Calculated properties

Crystal, Space group, Case, Method, Volume [Å³/atom], lab value
LiBiO3, "R-3c, rhombohedral", -, MACE-MPA-0 (machine-learned potential), 12.5, -
L10 FeNi, P4/mmm, +1% biaxial strain in the (001) plane, rSCAN, 11.2, unstrained FeNi (P4/mmm): volume = 11.49 Å³/atom (diffraction)
PtNi3Ge4, "Pm, monoclinic", +1% biaxial strain in the (100) plane, PET-OMat-S (machine-learned potential), 14.6, -
PbZnSSe, "Pmm2, orthorhombic", -, DFT-PBE, 26.5, -